Computed values

According to MACE-MPA-0 (machine-learned potential), Pt substituting for Co (6-fold site) in YCo4Al in P-6m2 (1 in 24) has a substitution energy of -0.8 eV. At the r2SCAN meta-GGA level, h-TiAl2 shows a lattice constant a of 3.916 Å, a lattice constant b of 12.09 Å and a lattice constant c of 3.982 Å. Experiment gives it a = 3.959, b = 12.094, c = 4.032 Å (diffraction, on the paper's own axes). According to HSE06 hybrid DFT, monoclinic Ba4AgGe in C2/c, no. 15 has a calculated band gap of 0.0 eV. According to DFT (PBEsol), a Sn atom occupying a Ge lattice site in hexagonal Hf2GeSb in P63/mmc, no. 194 (1/8 substitution) has a density of states within about 0.4 eV of the Fermi level of 0.474 states/eV per atom. At the HISS level, the rhombohedral MgCd3STe3(11-20) surface in R3m, no. 160 (film thickness 6.7 Å) shows a calculated band gap of 2.8 eV. At the HSE06 hybrid DFT level, the rhombohedral Zn5SSe3Te(11-20) surface in R3m, no. 160 (film thickness 8.0 Å) shows a mean distance to the nearest neighbour of 2.398 Å, a distance between the film's outermost nuclei of 7.097 Å and a shortest distance between two atoms of 2.274 Å. According to r2SCAN meta-GGA, Pd3Se2 in R32 has a density of states within about 0.4 eV of the Fermi level of 0.370 states/eV per atom. According to HSE06 hybrid DFT, a neutral Ga monovacancy (6-fold site) in rhombohedral Pt6Ga8Si in R-3, no. 148 (periodic cell with 30 atoms) has a density of states within about 0.4 eV of the Fermi level of 0.176 states/eV per atom.